Computed values

Q: What does DFT (r2SCAN) give for PdTe5 (C2/m) (-1% biaxial strain in the (001) plane)?
A: The volume is 29.5 Å³/atom.

Q: What does AM05 give for hexagonal Ti6Ge2Ta (P-62m, hexagonal)?
A: The calculated band gap is 0.00 eV.

Q: What does PBE0 give for monoclinic Mg6S3SeTe2 (Cm, monoclinic)?
A: The calculated band gap is 3.33 eV.

Task: estimate the hybrid DFT (HSE06) result for trigonal Mg3S2Te (P-3m1, trigonal) (ε_[11-20] = -3%, uniaxial).
Answer: lattice constant a 3.841 Å, lattice constant c 19.00 Å, density 3.692 g/cm³, mean distance to the nearest neighbour 2.672 Å, shortest distance from Mg to its first shell of neighbours 2.616 Å and longest distance from Mg to its first shell of neighbours 2.870 Å

Task: estimate the DSH result for monoclinic SiO2 (P2_1/c, monoclinic).
Answer: calculated smallest direct gap 10.88 eV
Experimentally, SiO2 (P42/mnm) has an optical gap of 8.75 eV (single crystal, 290 K, optical absorption threshold).

Q: What does DD-RSH-CAM give for monoclinic ordered Zn0.5Cd0.5Se2 (P2_1/c, monoclinic)?
A: The calculated band gap is 1.48 eV.

Q: What does AM05 give for monoclinic intermetallic FeRu5Sn6 (C2/m, monoclinic)?
A: The net moment is 0.37 μB/atom.

Q: What does PET-OMat-S (machine-learned potential) give for trigonal CsKGe2Sb2 (P3m1, trigonal)?
A: The elastic constant C44 is 13.16 GPa, the Poisson's ratio (Hill average) is 0.248, the longitudinal speed of sound in a polycrystal is 3.084 km/s, the transverse speed of sound in a polycrystal is 1.785 km/s and the elastic Debye temperature is 179.6 K.

Q: What does M05 give for Cs2UO2Cl4 (C2/m) (+3% biaxial strain in the (010) plane)?
A: The calculated smallest direct gap is 5.061 eV.

Task: estimate the rMS-RPBEl result for trigonal tungsten vanadium tin sulfide (W2VSnS8) (P3m1, trigonal).
Answer: net moment 0.09 μB/atom

Task: estimate the DFT-PBEsol result for monoclinic Mg2Mn2S3Se (Cm, monoclinic).
Answer: net moment 0.00 μB/atom

Q: What does DFT (r2SCAN) give for tetragonal intermetallic AuCd4 (I4/mmm, tetragonal)?
A: The volume is 20.6 Å³/atom.

Task: estimate the DFT-PBEsol result for monoclinic cobalt nickel platinum silicide (Co2Ni3PtSi6) (Pm, monoclinic).
Answer: calculated band gap 0.00 eV

Q: What does hybrid DFT (HSE06) give for MgSiO3 post-perovskite (biaxial ε∥ = -1%, (001) plane)?
A: The calculated smallest direct gap is 7.319 eV, the median energy of the optical transitions is 15.96 eV, the energy relative to the unstrained cell is 3.013 meV/atom and the mean in-plane stress, positive in tension is -5.691 GPa.
Experiment gives unstrained MgSiO3 (enstatite, Pbca) a band gap of 8.8 eV (300 K, normal-incidence specular reflectance).

Q: What does DFT (r2SCAN) give for Ga5Bi2AsSb2 (I-4m2)?
A: The density of states within about 0.2 eV of the Fermi level is 0.018 states/eV per atom.

Q: What does DD-RSH-CAM give for tetragonal silver tantalum niobium sulfide (Ag6TaNbS8) (P-4m2, tetragonal)?
A: The calculated band gap is 3.50 eV.

Q: What does SevenNet-0+D3(BJ) (machine-learned potential) give for rhombohedral mercury gallium oxide (Hg3Ga2O6) (R-3c, rhombohedral)?
A: The volume is 17.5 Å³/atom.

Q: What does SevenNet-0 (machine-learned potential) give for hexagonal intermetallic BaIrGa2 (P6_3/mmc, hexagonal) (remark: without LO-TO splitting)?
A: The top optical phonon is 168 cm-1.

Q: What does r2SCAN+rVV10 give for rhombohedral potassium copper sulfide (KCu3S2) (R-3m, rhombohedral)?
A: The calculated smallest direct gap is 0.261 eV.
Experiment gives KCu3S2 (C2/m) a band gap of 1.46 eV (powder, UV-vis absorption).

Q: What does r2SCAN+rVV10 give for trigonal titanium niobium selenide (Ti3NbSe8) (P-3m1, trigonal)?
A: The volume is 22.1 Å³/atom.

Q: What does PET-OMat-S (machine-learned potential) give for PbMn2Cl6 (P-31m) (-1% uniaxial strain along [0001])?
A: The volume is 26.2 Å³/atom.

Task: estimate the HSE06+D3 result for monoclinic CCl3F3Ge (C2/m, monoclinic) (ε_[100] = +1%, uniaxial).
Answer: calculated smallest direct gap 6.479 eV

Task: estimate the PET-MAD-S 1.6+D3(BJ) (machine-learned potential) result for trigonal La2STeH2 (P-3m1, trigonal).
Answer: bulk modulus 72 GPa

Q: What does OFR2 give for rhombohedral cesium erbium oxide (CsErO2) (R-3m, rhombohedral) (remark: doubtful)?
A: The hole mass (harmonic mean over directions) is 1.454 m_e.